DFT results

Formula; Symmetry; System; measured; Theory; Remark; Result
defect chalcopyrite CdGa₂S₄; I4̄; -; highest zone-centre phonon 363 cm⁻¹ (single crystal, room-temperature Raman); PET-OMAD-S (machine-learned potential); without LO-TO splitting; highest Γ-point phonon frequency 354 cm⁻¹
HfSiC₂; R3m; -1% [0001] uniaxial strain; -; DFT-PBEsol; -; V/N 13.0 Å³/atom
W; Im3̄m; -; C44 151 GPa (bcc, single crystal, 298 K), Poisson's ratio 0.28 (polycrystal, 295 K), longitudinal speed of sound 5410 m/s, transverse speed of sound 2840 m/s (bcc), Debye temperature 310 K (3-layer polytype, calorimetric, Debye curve fitted where Cm = half of 3R); DFT-PBEsol; -; "c44 152.1 GPa; polycrystalline Poisson's ratio ν (Hill average) 0.293; polycrystalline longitudinal sound velocity 5.255 km/s; polycrystalline transverse sound velocity 2.844 km/s; θD from elastic constants 377.3 K"
CuAl2; P-3m1; -; -; rSCAN; -; DOS near EF (about ±0.2 eV) 0.213 states/eV per atom
Ru₂CuNi; P3m1; -; -; DFT-PBEsol; -; compression modulus 249 GPa
Au₂AgSn; P6̄m2; -; -; vdW-DF-cx; -; "DOS near EF (about ±0.2 eV) 0.464 states/eV per atom; average vF 8.173 10⁵ m/s"
TaPt2Al; P4/mmm; -; -; DFT-r2SCAN; -; ΔHf -0.84 eV/atom
RuRh₂Al₃; P3̄m1; -; -; DFT-PBEsol; -; compression modulus 218 GPa
3C-SiC; F-43m; +0.8% uniaxial strain along [110]; unstrained SiC (3C, F-43m): electron mass 0.32 m_e (conductivity); DFT-PBEsol; doubtful: differences from other cells or methods may come from unequal k-meshes, smearings or other settings; conduction-band effective mass 0.29 m_0
NbSiC₂; P4̄m2; -; -; DFT-r2SCAN; -; ΔHf 0.14 eV/atom
NaCl-type CaSe; -; -; -; DFT-PBEsol; -; "hole conductivity effective mass (directional harmonic mean) 0.378 m_0; VRH shear modulus G 35.04 GPa; VRH Young's modulus 85.98 GPa; c11 119.6 GPa; c12 18.88 GPa"
MgZnSe₂; R3̄m; -1.2% [0001] uniaxial strain; -; PBEsol on HSE06 bands + spin-orbit coupling; -; "directionally averaged electron mobility at room temperature 172.6 cm2/V·s; electron mobility parallel to the applied stress at room temperature 171.4 cm2/V·s; average μe perpendicular to the stress direction at room temperature 173.2 cm2/V·s; isotropically averaged hole mobility (T = 300 K) 14.87 cm2/V·s; longitudinal hole mobility μh (along the stress, T = 300 K) 23.63 cm2/V·s; average μh normal to the stress axis at room temperature 10.49 cm2/V·s"
Cd₂ZnSe₃; I4̄m2; -; -; PET-OMAD-S (machine-learned potential); -; "VRH shear modulus G 18.72 GPa; VRH Young's modulus 50.40 GPa; c11 84.07 GPa; c12 30.90 GPa; c13 47.57 GPa; c33 71.38 GPa"
CdCN₂; R3̄m; -; -; DFT (LDA); -; computed minimum direct band gap 2.319 eV
Ta3NbP4; C2; -; -; DFT-PBEsol; -; "ρ_calc 10.18 g cm⁻³; mean nearest-neighbour distance 2.511 angstrom; unit-cell parameter a 4.686 angstrom; lattice parameter b 11.28 angstrom; cell parameter along the c axis 4.686 angstrom; β (conventional cell) 90.09 degrees"
LiAlSi; F4̄3m; at 2.5 gigapascals; LiAlSi (F-43m) at ambient pressure: volume 17.38 Å³/atom (diffraction); DFT-PBEsol; -; V/N 16.6 Å³/atom